compound	symmetry	method	computed band gap [eV]	experiment
mcbirneyite (copper(II) orthovanadate)	-	HSE06	3.3	band gap = 2.18 eV (powder, diffuse reflectance)
Zr6O11	Pmm2	GW (G0W0 from r2SCAN)	1.4	-
RuO2	Pbcn	HSE06	0.9	RuO2 (rutile, P42/mnm): band gap = 0 eV (metallic, no gap)
tetragonal Mg2Pd5Ag	I4/mmm	r2SCAN	0.0	-
K6I5Br	C2/m	r2SCAN+rVV10	4.5	-
orthorhombic tellurium trioxide (TeO3)	Pnna	GW (G0W0 from r2SCAN)	4.0	TeO3 (VF3-type rhombohedral (phase I, beta-TeO3), R-3c): band gap = 3.25 eV (powder)
tetragonal Sr5Pd2Ge	I4/mcm	r2SCAN	0.0	-
monoclinic SrGaOsO5	C2/c	HSE06	2.5	-
CaMnRuAs2	I-4m2	HSE06	0.0	-
AgCrTe2	R3m	HSE06	0.5	-
chalcopyrite InGaSb2	-	GW (G0W0 from HSE06)	0.6	Ga0.5In0.5Sb (alloy, F-43m): band gap = 0.34 eV
tetragonal Cs3FeCl5	I4/mcm	HSE06	3.6	-
orthorhombic cobalt antimony sulfide (CoSbS)	Pca21	HSE06	1.3	CoSbS (Pbca): band gap = 0.69 eV (polycrystal, Arrhenius slope of the intrinsic resistivity above 700 K)
MgAlVS4	Imma	r2SCAN	0.2	-
rhombohedral Sr4N2HBr	R-3m	HSE06	2.9	-
triclinic KAgSn2Br6	P1	HSE06	3.2	-
tetragonal Cs2PdH2	I4/mmm	HSE06	2.1	-
alpha-Ti(HAsO4)2·H2O	-	HSE06	5.0	-
rhombohedral FrBiF6	R-3	HSE06	5.1	-
cubic Sr2RhTaO6	Fm-3m	HSE06	3.3	-
orthorhombic Ac4O4Se3	Amm2	r2SCAN	1.9	-
Ra2MgNpO6	Fm-3m	HSE06	4.0	-
Ac2CuUS6	C2/m	r2SCAN	0.9	-
triclinic Y6FeBr10	P-1	HSE06	0.7	-
triclinic C9H6N2O2S	P-1	HSE06	3.0	-
monoclinic TlAsO2	Cc	HSE06	3.2	-
cubic CuMn4InSe8	F-43m	HSE06	0.0	-
orthorhombic BaCe2ZnN4	Cmcm	HSE06	2.2	-
monoclinic Ba2MnSi2O7	C2/c	r2SCAN+U	3.7	-
6H hexagonal perovskite cesium nickel fluoride	-	HSE06	5.9	-
SrCa2GeO	P4/mmm	HSE06	0.2	-
ScHf7Zr2	Cmmm	r2SCAN	0.0	-